We ran r2SCAN on a Nb-on-Sn substitution in Sr3Sn2O7 (Cmcm) (substituted fraction x = 1/4) (remark: doubtful: the moment doesn't fit the electron count, so bands are partly filled on this k-mesh) and found that its net μ_spin per cell is 0.876 μ_B and its maximum local spin moment is 0.662 μ_B.

We ran optB86b-vdW on a sheet of GaSe (P-6m2) (2 layers) and found that its E_vac − E_VBM is 5.61 eV. As measured, GaSe (P-6m2) has an ionisation energy of 5.4 eV (ultraviolet photoemission in ultrahigh vacuum).

When Pb substituting for Pt in L12 Fe3Pt (Pm-3m) (25% Pb) is calculated with TPSS, the density of states within about 0.4 eV of the Fermi energy is 1.020 states/eV per atom, the spin polarization near the Fermi level is -45.57 %, the net μ_spin per cell is 31.2 μ_B and the maximum local spin moment is 2.531 μ_B.

We ran LDA on rutile VO2(100) surface (P42/mnm) (9.1 Å thin film) and found that its surface formation energy is 0.92 J/m^2.